First-principles data

We ran DFT-PBEsol on PuAl3 (space group Pm-3m) (remark: not the ground state) and found that its net moment is 1.35 μB/atom. As measured, WLa2O6 (Pmn21) has a volume of 15.04 Å³/atom (298 K, diffraction). We ran DFT-PBEsol on high-temperature WLa₂O₆ and found that its volume is 14.8 Å³/atom.